DFT results

When Cr₃Sb₅O₁₆ [#9] is calculated with r2SCAN+U, the calculated Eg (direct) is 2.52 eV.
When CsNdTe2 [P63/mmc] is calculated with DFT-HSE06 (remark: 4f levels left out), the calculated Eg (direct) is 2.26 eV and the calculated band gap including spin-orbit coupling is 1.63 eV.
When GdBiO3 [P21/m] is calculated with DFT-HSE06, the calculated Eg (direct) is 3.34 eV. Measurements on GdBiO3 (fluorite-type cubic, Fm-3m) find a band gap of 2.25 eV (powder, UV-Vis diffuse reflectance).
When Al₂ZnTe₄ [#62] is calculated with HSE06+D3, the calculated Eg (direct) is 2.08 eV, the calculated band gap including spin-orbit coupling is 1.80 eV, the ρ is 5.14 g/cm³ and the ΔE vs. competing phases is 35 meV atom⁻¹. As measured, Al2ZnTe4 (defect chalcopyrite, I-4) has a density of 4.95 g/cm³ (structure uncertain).
When Be₅Ge₂Si₃N₁₀ [#33] is calculated with DFT-r2SCAN, the calculated Eg (direct) is 5.40 eV.
When GaIn₂As₃ [#156] is calculated with DFT-HSE06, the calculated Eg (direct) is 0.33 eV and the calculated band gap including spin-orbit coupling is 0.20 eV.
We ran DFT-HSE06 on CuPS [#60] and found that its calculated Eg (direct) is 1.45 eV.
When Ca₂SiSe₄ [#62] is calculated with HSEsol, the calculated Eg (direct) is 3.41 eV, the ρ is 3.63 g/cm³ and the ΔE vs. competing phases is 6 meV atom⁻¹.
We ran DFT-HSE06 on Ca₃BaLi₆P₂N₈ [#164] and found that its calculated Eg (direct) is 2.78 eV and its calculated band gap including spin-orbit coupling is 2.21 eV.
When SrMgSn2O6 [R3] is calculated with DFT-HSE06, the calculated Eg (direct) is 3.83 eV.
When GaAcYN₃ [#15] is calculated with DFT-HSE06, the calculated Eg (direct) is 3.01 eV and the calculated band gap including spin-orbit coupling is 2.83 eV.
When ordered Sn₀.₇₅Ge₀.₂₅O₂ [#10] is calculated with DFT-HSE06, the calculated Eg (direct) is 2.87 eV and the calculated band gap including spin-orbit coupling is 2.87 eV.
When LaP3N6 [Pa-3] is calculated with DFT-HSE06, the calculated Eg (direct) is 4.77 eV.
We ran DFT-HSE06 on NbO(AsO4) [P4/n] and found that its calculated Eg (direct) is 5.07 eV.
We ran DFT-HSE06 on BiSbClF₇ [#2] and found that its calculated Eg (direct) is 5.26 eV and its ρ is 3.52 g/cm³.
We ran DFT-HSE06 on Hf₂Lu₂O₇ [#12] and found that its calculated Eg (direct) is 5.27 eV and its ρ is 10.05 g/cm³. In the lab, Hf2Lu2O7 (disordered fluorite, Fm-3m) shows a density of 9.4 g/cm³ (approximate value).